DFT results

- tetragonal germanium dioxide, at p = 5 GPa: PET-OMat-S (machine-learned potential) mean atomic volume 9.5 Å3/atom [observed: GeO2 (P42/mnm) at ambient pressure: volume 9.23 Å³/atom (diffraction)]
- cubic barium titanate (space group #221): DFT-r2SCAN mean atomic volume 12.8 Å3/atom [observed: volume 12.86 Å³/atom (diffraction)]
- In3Ga2Al2As7 (space group #160), biaxial ε∥ = -0.5%, (0001) plane: DFT-PBEsol mean atomic volume 24.9 Å3/atom
- Ti2Nb2VN5 (space group R3m), +1% biaxial strain in the (0001) plane: MACE-MPA-0 (machine-learned potential) mean atomic volume 10.0 Å3/atom
- zincblende zinc oxide: Tersoff (force field) mean atomic volume 11.8 Å3/atom [observed: ZnO (P63mc): volume 11.90 Å³/atom (293 K, diffraction)]
- Ca2OsGaO6 (space group #225): DFT-r2SCAN (remark: not the ground state) mean atomic volume 11.5 Å3/atom
- ordered CdSe0.5Te0.5 (space group #166), uniaxially strained by -1.2% along [0001]: revPBE+D3(BJ) mean atomic volume 24.4 Å3/atom
- ordered Sn0.25Si0.75C (space group #215), uniaxially strained by +1% along [111]: DFT (LDA) mean atomic volume 11.3 Å3/atom